Simulation summary

Task: estimate the DFT (PBEsol) result for KNaTe (P4/nmm) (remark: without LO-TO splitting).
Answer: top zone-centre optical mode 189 cm⁻¹

Task: estimate the DFT (PBEsol) result for marcasite-type ruthenium diarsenide (Pnnm) (remark: without LO-TO splitting).
Answer: top zone-centre optical mode 306 cm⁻¹

Task: estimate the DFT (PBEsol) result for cubic BAs (F-43m) (remark: without LO-TO splitting).
Answer: top zone-centre optical mode 691 cm⁻¹
Experiment gives it a highest zone-centre phonon of 698 cm⁻¹ (zinc blende, single crystal, 294 K, Raman spectroscopy).

Task: estimate the DFT (PBEsol) result for Ga2RuLi (Fm-3m) (remark: without LO-TO splitting).
Answer: top zone-centre optical mode 406 cm⁻¹

Task: estimate the DFT (PBEsol) result for perovskite KTO (-3.6% (001) biaxial strain) (remark: without LO-TO splitting).
Answer: top zone-centre optical mode 688 cm⁻¹
In the lab, unstrained KTaO3 (Pm-3m) shows a highest zone-centre phonon of 543 cm⁻¹ (powder, 300 K, infrared reflectivity).

Task: estimate the rev-vdW-DF2 result for SiC (P-6m2) (-1.5% biaxial strain in the (0001) plane, other dimensions held) (remark: without LO-TO splitting).
Answer: top zone-centre optical mode 1057 cm⁻¹
Measurements on unstrained SiC (3-layer polytype, F-43m) find a highest zone-centre phonon of 795 cm⁻¹ (Raman).

Task: estimate the DFT (PBEsol) result for GaBP2 (P3m1) (remark: without LO-TO splitting).
Answer: top zone-centre optical mode 708 cm⁻¹

Task: estimate the DFT (PBEsol) result for O3-sodium cobalt oxide (R-3m) (external pressure of 5 GPa) (remark: without LO-TO splitting).
Answer: top zone-centre optical mode 594 cm⁻¹
In the lab, NaCoO2 (R-3m) at ambient pressure shows a highest zone-centre phonon of 586 cm⁻¹ (powder, Raman scattering).

Task: estimate the PET-OMAD-S (machine-learned potential) result for Hg3STe2 (I-4m2) (remark: without LO-TO splitting).
Answer: top zone-centre optical mode 205 cm⁻¹

Q: What does PET-OMat-S (machine-learned potential) give for GaInBP3 (Imm2) (remark: without LO-TO splitting)?
A: The top zone-centre optical mode is 615 cm⁻¹.

Q: What does PET-OMAD-S (machine-learned potential) give for SnNaP (P6_3mc) (remark: without LO-TO splitting)?
A: The top zone-centre optical mode is 313 cm⁻¹.

Task: estimate the DFT (PBEsol) result for cubic K3Bi (Fm-3m) (remark: without LO-TO splitting).
Answer: top zone-centre optical mode 112 cm⁻¹

Q: What does DFT (PBEsol) give for AlB2N2P (I-4m2) (uniaxial [100] strain of -3.6%) (remark: without LO-TO splitting)?
A: The top zone-centre optical mode is 962 cm⁻¹.

Task: estimate the PET-OMat-S (machine-learned potential) result for TiCuAg2 (P3m1) (remark: without LO-TO splitting).
Answer: top zone-centre optical mode 236 cm⁻¹

Task: estimate the DFT (PBEsol) result for Al2CaSe4 (I-4) (remark: without LO-TO splitting).
Answer: top zone-centre optical mode 384 cm⁻¹

Task: estimate the DFT (PBEsol) result for KAgF4 (I4/mcm) (remark: without LO-TO splitting).
Answer: top zone-centre optical mode 588 cm⁻¹

Task: estimate the r2SCAN meta-GGA result for TlGaSe2 (I4/mcm) (remark: without LO-TO splitting).
Answer: top zone-centre optical mode 273 cm⁻¹

Task: estimate the r2SCAN meta-GGA result for epsilon-TiH2 (I4/mmm) (+3.38% shear strain between [001] and [110]) (remark: without LO-TO splitting).
Answer: top zone-centre optical mode 1411 cm⁻¹

Task: estimate the DFT (PBEsol) result for TiCl2 (Fm-3m) (remark: without LO-TO splitting).
Answer: top zone-centre optical mode 256 cm⁻¹

Q: What does DFT (PBEsol) give for CsO (Immm) (+2.4% biaxial strain in the (001) plane) (remark: without LO-TO splitting)?
A: The top zone-centre optical mode is 830 cm⁻¹.
Experimentally, unstrained CsO (Immm) has a highest zone-centre phonon of 742.5 cm⁻¹ (powder, Raman).

Task: estimate the PET-OMat-S (machine-learned potential) result for hexagonal GaInO3 (uniaxial [0001] strain of +1.6%) (remark: without LO-TO splitting).
Answer: top zone-centre optical mode 606 cm⁻¹

Q: What does DFT (PBEsol) give for AlGa2N3 (P3m1) (+1% (0001) biaxial strain) (remark: without LO-TO splitting)?
A: The top zone-centre optical mode is 738 cm⁻¹.

Task: estimate the PET-OMat-S (machine-learned potential) result for Ti2CuAl (I4/mmm) (remark: without LO-TO splitting).
Answer: top zone-centre optical mode 355 cm⁻¹

Q: What does MACE-MPA-0 (machine-learned potential) give for TiVTa2C2 (P3m1) (remark: without LO-TO splitting)?
A: The top zone-centre optical mode is 546 cm⁻¹.

Q: What does r2SCAN meta-GGA give for Y2C (R-3m) (remark: without LO-TO splitting)?
A: The top zone-centre optical mode is 401 cm⁻¹.

Task: estimate the DFT (PBEsol) result for gamma titanium aluminide (external pressure of 6 GPa) (remark: without LO-TO splitting).
Answer: top zone-centre optical mode 339 cm⁻¹

Q: What does DFT (PBEsol) give for LiI (lithium iodide) (P6_3mc) (remark: without LO-TO splitting)?
A: The top zone-centre optical mode is 309 cm⁻¹.
When LiI (Fm-3m) is measured, the highest zone-centre phonon is 144 cm⁻¹ (film, far-infrared transmission).

Q: What does DFT (PBE) give for B2 AuZn (Pm-3m) (+0.5% uniaxial strain along [111]) (remark: without LO-TO splitting)?
A: The top zone-centre optical mode is 158 cm⁻¹.

Task: estimate the PET-OMAD-S (machine-learned potential) result for hexagonal close-packed rhenium (+2.4% (0001) biaxial strain, out-of-plane dimension fixed) (remark: without LO-TO splitting).
Answer: top zone-centre optical mode 135 cm⁻¹

Task: estimate the DFT (PBEsol) result for K2PdBr4 (potassium tetrabromopalladate) (P4/mmm) (remark: without LO-TO splitting).
Answer: top zone-centre optical mode 258 cm⁻¹
When K2PdBr4 (P4/mmm) is measured, the highest zone-centre phonon is 254 cm⁻¹ (powder, far-infrared spectrum).

Q: What does DFT (PBE) give for B2 NiAl (Pm-3m) (at 7.5 GPa) (remark: without LO-TO splitting)?
A: The top zone-centre optical mode is 315 cm⁻¹.

Q: What does DFT (PBEsol) give for half-Heusler lithium zinc nitride (external pressure of 10 GPa) (remark: without LO-TO splitting)?
A: The top zone-centre optical mode is 530 cm⁻¹.